Computed values

anti-K2NiF4-type K4OBr2 / WC / volume per atom: 31 A^3/atom; vs measured: volume 31.25 Å³/atom (diffraction)
Hf2PbSrO6 in #8 / HSE06 hybrid DFT / volume per atom: 15 A^3/atom
CuNiRu2 in #123 / r2SCAN+rVV10 / volume per atom: 12 A^3/atom
ScTi3P2 in I4mm / DFT (PBEsol) / volume per atom: 15 A^3/atom
Cu2SnSeTe2 in Cmc21 / r2SCAN meta-GGA / volume per atom: 27 A^3/atom
Ga2ScYO6 in #147 / DFT (PBEsol) / volume per atom: 12 A^3/atom
NiNb2Si2 in #12 / DFT (PBEsol) / volume per atom: 14 A^3/atom
Ag6Ti2ZrHf3 in #35 / DFT (PBEsol) / volume per atom: 18 A^3/atom
MgHg4S4Te in I-4m2 / SevenNet-0+D3(BJ) (machine-learned potential) / volume per atom: 27 A^3/atom
In8AlGaAs10 in Cm / MACE-MPA-0+D3(BJ) (machine-learned potential) / volume per atom: 27 A^3/atom
Rb4HClBr2 in P2/m / HSE06 hybrid DFT / volume per atom: 38 A^3/atom
CdCs2SbH in #11 / DFT (PBEsol) / volume per atom: 37 A^3/atom
PuZnGa in Imma / DFT (PBEsol) / volume per atom: 18 A^3/atom
Ca3Al2Ge4 in C2/m / DFT (PBEsol) / volume per atom: 22 A^3/atom
W3Mo3Al2 in R32 / DFT (PBEsol) / volume per atom: 15 A^3/atom
BiAu8In4Sb3 in #42 / BEEF-vdW / volume per atom: 25 A^3/atom
SrGe2I6 in C2/m / r2SCAN+rVV10 / volume per atom: 39 A^3/atom
Ni8Zr7Ti in I4/mmm / DFT (PBEsol) / volume per atom: 16 A^3/atom
ordered Sr0.25Ca0.75ZrO3 in #111 / r2SCAN meta-GGA / volume per atom: 13 A^3/atom
BiSrBaCl in #8 / DFT (PBEsol) / volume per atom: 36 A^3/atom
AgBC4P3N in #160 / DFT (PBEsol) / volume per atom: 24 A^3/atom
ordered SrPbSTe0.25Se0.75 in #160 / r2SCAN meta-GGA / volume per atom: 30 A^3/atom
Sn2Cu in #62 / DFT-LDA / volume per atom: 20 A^3/atom
BiSnSe3 in #148 / PET-OMAD-S+D3(BJ) (machine-learned potential) / volume per atom: 26 A^3/atom